1. Co (Fm$\bar{3}$m): PBE lattice constant a 3.523 Å, density 8.954 g/cm³, mean distance to the nearest neighbour 2.491 Å; vs expt.: a = 3.54 Å (fcc, 298 K), density = 8.7 g/cm³ (β, 293 K)
2. Hf$_{3}$SiO$_{8}$ (P2/m), under an applied pressure of 10 GPa: r2SCAN electron effective mass 0.65 electron masses
3. ordered W$_{0.5}$Mo$_{0.5}$S$_{2}$ (P$\bar{6}$m2): PBE+D3(BJ) calculated band gap 0.79 eV; vs expt.: W0.5Mo0.5S2 (alloy, P63/mmc): band gap = 1.4 eV (photoluminescence at ambient conditions)
4. ZnCdBi4O12 (Pm), +1.6% biaxial strain in the (100) plane, other dimensions held: RPBE calculated band gap 0.00 eV
5. GdCo5 (P6/mmm), -4.5% uniaxial strain along [0001]: SevenNet-0 (machine-learned potential) volume 13.9 Å³ per atom; vs expt.: unstrained GdCo5 (P6/mmm): volume = 14.12 Å³/atom (diffraction)
6. ordered ZnS$_{0.5}$Se$_{0.5}$ (P3m1), biaxial ε$_{∥}$ = -1.5%, (0001) plane: LDA (remark: without LO-TO splitting) highest zone-center phonon 319 cm⁻¹
7. orthorhombic tridymite (SiO2) (C2221), +2% biaxial strain in the (001) plane: HSE06@PBE calculated smallest direct gap 7.210 eV; vs expt.: unstrained SiO2 (P42/mnm): optical gap = 8.75 eV (single crystal, 290 K, optical absorption threshold)
8. Ga$_{2}$AlN$_{3}$ (Imm2): PBEsol calculated smallest direct gap 2.413 eV; vs expt.: Ga2AlN3 (alloy, P63mc): band gap = 4.09 eV (film, photoluminescence peak)
9. Co3S4 (Fd-3m): PBEsol density of states within about 0.4 eV of the Fermi level 0.593 states/eV per atom
10. BiCsF$_{4}$ (R$\bar{3}$m), under an applied pressure of 6 GPa: PBEsol hole mass (harmonic mean over directions) 1.618 m_e
11. Al$_{4}$Ga$_{3}$As$_{7}$ (R3m), R3m ordering, 43% unlike pairs: PBE volume 23.6 Å³ per atom
12. ordered GaAs$_{0.625}$Sb$_{0.375}$ (Cm): PBE lattice constant a 13.93 Å, lattice constant b 4.203 Å, lattice constant c 14.54 Å, density 5.142 g/cm³, mean distance to the nearest neighbour 2.531 Å, β of the conventional cell 100.1 °
13. 2H-WSe2 (P63/mmc): GW (G₀W₀@PBE) (remark: doubtful) calculated smallest direct gap 2.130 eV; vs expt.: smallest direct gap = 1.78 eV (2H, single crystal, 117 K, A exciton series limit, n = 2 to 5, thickness above 200 nm, exciton absorption series)
14. Ni$_{3}$Pt (Pmmm), uniaxially strained by +0.8% along [010]: PET-OMat-S (machine-learned potential) volume 12.2 Å³ per atom
15. TlKTeI$_{6}$ (P4$_{2}$/mmc), under an applied pressure of 3 GPa: LDA volume 34.6 Å³ per atom
16. Al$_{5}$Ni$_{2}$ (I4/mmm), uniaxially strained by +2.4% along [110]: LDA volume 13.6 Å³ per atom